Simulation summary

ordered Mg0.5Zn0.5ZrPt2 (R-3m, rhombohedral), 100% unlike-species pairs, R-3m ordering by DFT-HSE06 -> calculated band gap 0.00 eV
lead selenide (PbSe) (R3m, rhombohedral) by B3LYP -> calculated band gap 2.30 eV; vs experimental value: PbSe (Fm-3m): band gap 0.26 eV (295 K, optical absorption edge)
ordered Ga0.75Al0.25Se0.5S0.5 (P3m1, trigonal), +2.4% [1-100] uniaxial strain, lateral dimensions fixed by r2SCAN+D3(BJ) -> calculated band gap 1.50 eV
C20H16Br2 (P-1, triclinic) by HSE06+D3 -> calculated band gap 4.19 eV
C8H8N2O2 (C2/c, monoclinic), under an applied pressure of 3 GPa by evGW0@PBEsol -> calculated band gap 4.22 eV
MnFe2B4 (Immm) by DFT-HSE06 -> calculated band gap 0.00 eV
Hf3CoBi intermetallic (P2_1/m, monoclinic) by DFT-HSE06 -> calculated band gap 0.00 eV
palladium platinum nickel telluride (PdPtNiTe6) (P312, trigonal) by PBEsol+DMFT -> calculated band gap 0.00 eV
Mg2Pt9Ni (P4/mmm) by HISS -> calculated band gap 0.00 eV
NiSiP2 (P-4m2), +1% biaxial strain in the (001) plane, other dimensions held by DFT-HSE06 -> calculated band gap 0.00 eV
MnCu4Al5 intermetallic (P4/mmm, tetragonal) by rSCAN -> calculated band gap 0.00 eV
K3Na2AuO2Te (P-4m2), -2% biaxial strain in the (001) plane by RS-DDH+SOC -> calculated band gap 3.43 eV
CdSe (Fm-3m) by HSE06+D3(BJ) (remark: doubtful) -> calculated band gap 0.38 eV; vs experimental value: CdSe (phase not stated): band gap 1.7 eV (n-type electrode)
mercury tin arsenide (HgSnAs) (C2, monoclinic) by DFT-HSE06 -> calculated band gap 0.00 eV
lithium zinc oxide (Li10Zn4O9) (P4_2/nmc, tetragonal), +0.5% biaxial strain parallel to (001) by DFT-PBEsol -> calculated band gap 2.37 eV
Pt5CuP (P4/mmm), +2.4% uniaxial strain along [100], other dimensions held by DFT (LDA) -> calculated band gap 0.00 eV
sodium lanthanum hafnium oxide (NaLaHf2O6) (P4/mmm, tetragonal) by HSEsol -> calculated band gap 5.02 eV
Zr2PdSi2 (Immm), +1% uniaxial strain along [010] by DFT-PBEsol -> calculated band gap 0.00 eV
silver cadmium aluminum sulfide (AgCd2AlS4) (Ama2, orthorhombic) by mTASK -> calculated band gap 2.78 eV
Cd6S5Se (P31m, trigonal) by B3PW91 -> calculated band gap 2.39 eV
cotunnite HfO2 (Pnma), +3% biaxial strain in the (001) plane by mTASK -> calculated band gap 4.95 eV; vs experimental value: unstrained HfO2 (phase not stated): band gap 5.68 eV
Fe3Co4Ni3 intermetallic (P3m1, trigonal) by DFT-HSE06 -> calculated band gap 0.00 eV
strontium gold oxide (SrAuO2) (C2/m, monoclinic) by evGW@r2SCAN -> calculated band gap 3.69 eV
Au2SnBi intermetallic (P-6m2, hexagonal), 100% unlike-species pairs, P-6m2 ordering by r2SCAN+D3(BJ) -> calculated band gap 0.00 eV
beta-tungsten by MS1 -> calculated band gap 0.00 eV; vs experimental value: band gap 0 eV (β, a metal, no gap)
TiNiAl2 intermetallic (P4/mmm, tetragonal) by PBEsol+DMFT -> calculated band gap 0.00 eV
Li7Cu (Cmmm), +3% shear strain between [010] and [100] by HISS -> calculated band gap 0.00 eV
FeCo2Ni2 intermetallic (R3m, rhombohedral), +0.75% biaxial strain parallel to (0001) by DFT-r2SCAN -> calculated band gap 0.00 eV
Li2AlGaSe4 (I-4) by DFT-HSE06 -> calculated band gap 3.62 eV
Lu2S2Te (P-3m1, trigonal) by mTASK -> calculated band gap 2.86 eV
K2NiF4-type strontium orthostannate (I4/mmm, tetragonal), under an applied pressure of 6 GPa by DFT-HSE06 -> calculated band gap 4.96 eV; vs experimental value: Sr2SnO4 (Cmce) at ambient pressure: optical gap 4.6 eV (roughly, at an unstated temperature, by optical absorption)
Cu4In3Bi intermetallic (Cm, monoclinic) by DFT-PBEsol -> calculated band gap 0.00 eV